Calculated properties

Ba2SH2 (No. 164), P = 1.5 GPa by HSE06 hybrid DFT → calculated bandgap energy 3.01 eV
Al3Zn2 (No. 166) by SevenNet-0 (machine-learned potential) → wavenumber of the lowest-lying optical phonon at the Brillouin zone centre (negative if imaginary) 35.35 1/cm
La2Cu2GeZn (No. 187) by SG4 → calculated bandgap energy 0.00 eV
VRhSb (F-43m), at 7.5 GPa by MACE-MPA-0 (machine-learned potential) → atomic volume 17.8 A^3/atom
IrTiGe (No. 187) by r²SCAN+SOC → calculated bandgap energy 0.00 eV [experiment: IrTiGe (Pnma): band gap 0 eV (a metal, no gap)]
Ba3Ti2Te6 (I4/mmm) by DFT (PBEsol) → calculated bandgap energy 0.00 eV
B1 baria by DFT (PBEsol) → low-frequency dielectric constant 109.6 [experiment: static permittivity 34 (dielectric measurement up to radio frequencies)]
VAg3Te4 (No. 215) by HSE06 hybrid DFT (remark: without LO-TO splitting) → highest Γ-point phonon frequency 269 1/cm
fluorite-type platinum dialuminide (No. 225), -1.2% uniaxial strain parallel to [111] by SevenNet-l3i5 (machine-learned potential) → strain energy Es 0.427 meV atom⁻¹, longitudinal stress in uniaxial tension (+) or compression (−) -0.673 GPa
Cs2TlInI4 (P2/m) by mTASK → average electron effective mass 0.72 m_0
ZrTi2Sr3O9 (No. 164), (0001)-plane biaxial strain: +2.4%, cell clamped out of plane by r2SCAN meta-GGA → mean NN distance 2.152 Å, d_min(Ti–first shell) 1.969 Å, largest Ti–ligand distance in the first coordination shell 2.010 Å
GaCaN (No. 131) by HISS → calculated bandgap energy 0.00 eV
Ge2Si3C3 (No. 6) by rVV10 → atomic volume 13.7 A^3/atom
Cd3Hg2S5 (R3m), -3% uniaxial strain along [0001] by SevenNet-l3i5+D3(BJ) (machine-learned potential) (remark: without LO-TO splitting) → highest Γ-point phonon frequency 287 1/cm
AlNi5 (No. 65), -1.5% uniaxial strain parallel to [001] by MACE-MPA-0 (machine-learned potential) → atomic volume 11.2 A^3/atom
SnHf2Sb3 (No. 115), (100) plane strained biaxially by +1.5% by TPSS → D(E) averaged from about 0.2 eV below to about 0.2 eV above EF 0.380 states/eV per atom